According to LDA, Cd2BeSe3 in P3m1, trigonal (remark: doubtful) has a lowest zone-centre optic mode frequency (negative when imaginary) of 24.69 cm⁻¹.
According to RPBE, PtAu in R-3m, rhombohedral has a volume per atom of 17 Å3/atom.
At the PBEsol level, CdAs in Pbca (-0.8% biaxial strain in the (001) plane) shows an energy relative to the unstrained structure of 1.151 meV atom⁻¹ and a mean in-plane normal stress in the tension-positive convention of -0.845 GPa.
At the vdW-DF level, TiVGe2Si2 in F222 (on the lattice of TiTaGe2Si2) shows a mean density of states in a window of roughly ±0.2 eV centred on E_F of 0.484 states/eV per atom.
At the PBEsol level, KZnAs in P63/mmc, hexagonal shows a volume per atom of 26 Å3/atom. Experiment gives it a volume of 26.43 Å³/atom (diffraction).
At the CHGNet 0.3.0 (machine-learned potential) level, cubic BaSnO3 shows a lowest zone-centre optic mode frequency (negative when imaginary) of 71.90 cm⁻¹.
According to PBEsol, Ba4ZrTiSn2O12 in I4/mmm (-1% biaxial strain in the (100) plane) (remark: doubtful) has a hole effective mass (harmonic mean over directions) of 1.177 m0.
According to PBE, K2PtH4 in I4/mmm has a volume per atom of 19 Å3/atom.
According to PBE+D3(BJ), WMoS3Se in P3m1 (-3% uniaxial strain along [0001]) has a volume per atom of 17 Å3/atom.
At the PET-OMat-S (machine-learned potential) level, Mo3Ag in Pm-3n, cubic shows a longitudinal wave velocity of the polycrystalline aggregate of 5.084 km/s, a v_t (polycrystal) of 2.017 km/s and a Debye temperature from elastic wave velocities of 269.9 K.
According to PET-OMat-S (machine-learned potential), rock-salt LiF has a volume per atom of 8 Å3/atom. Measurements on it find a volume of 8.17 Å³/atom (diffraction).
At the r²SCAN level, CuBiO2 in P4mm, tetragonal (remark: doubtful: it includes the strain energy of another functional's geometry) shows a formation enthalpy of -0.8 eV per atom.
According to PBEsol, MgCdCr4Se8 in F-43m, cubic (spin-restricted) has a volume per atom of 20 Å3/atom.
At the r²SCAN level, Y2ScAlO6 in I4/m, tetragonal (P = 4 GPa) shows a calculated bandgap of 3.9 eV.
At the PBE level, Zr4GeO10 in R-3m, rhombohedral shows a calculated minimum vertical band gap of 2.418 eV.
At the LDA level, InC in P63mc, hexagonal shows a lowest zone-centre optic mode frequency (negative when imaginary) of 78.71 cm⁻¹.
At the PET-OMAD-S (machine-learned potential) level, Ge3Si5 in Cm, monoclinic (uniaxial ε_[100] = +3%, ε_⊥ = 0) shows an energy relative to the unstrained structure of 8.729 meV atom⁻¹ and a σ (uniaxial, tension positive) of 4.386 GPa.
At the PBEsol level, CsCl-type AlRh shows a density of 8.135 g cm⁻³, a ⟨d_NN⟩ of 2.582 Å, a lattice constant a of 2.982 Å and an average nearest-neighbor distance at the 8-coordinate Al site of 2.582 Å. Experimentally, it has a density of 8.1 g/cm³ (X-ray) and a = 2.99 Å (CsCl type).
At the SCAN level, Pr2CuO4 in I4/mmm, tetragonal shows a total magnetic moment per atom of 0.5 μB/atom.
According to PBEsol, MgO in Fm-3m, cubic (+1% isotropic strain within the (001) plane) (remark: without LO-TO splitting) has a highest-frequency Γ mode without LO–TO splitting of 416 cm⁻¹. In the lab, unstrained MgO (rocksalt, Fm-3m) shows a highest zone-centre phonon of 401 cm⁻¹ (powder, IR absorption).
At the PBE level, TiMoS4 in P-6m2, hexagonal (remark: doubtful) shows a mean density of states in a window of roughly ±0.2 eV centred on E_F of 0.187 states/eV per atom.
At the PBEsol level, Al2NP in P3m1, trigonal (+2.4% isotropic strain within the (0001) plane) shows a volume per atom of 15 Å3/atom.
At the PBEsol level, K3Na3Cu6As4 in Cm shows a lattice constant a of 13.80 Å, a unit-cell parameter b of 5.455 Å, a length of lattice vector c of 9.441 Å, a density of 4.163 g cm⁻³, a ⟨d_NN⟩ of 2.680 Å and a cell angle beta (conventional cell) of 103.2 degrees.
According to r²SCAN, Sr2MnOsO6 in I4/m, tetragonal has a total magnetic moment per atom of 0.2 μB/atom.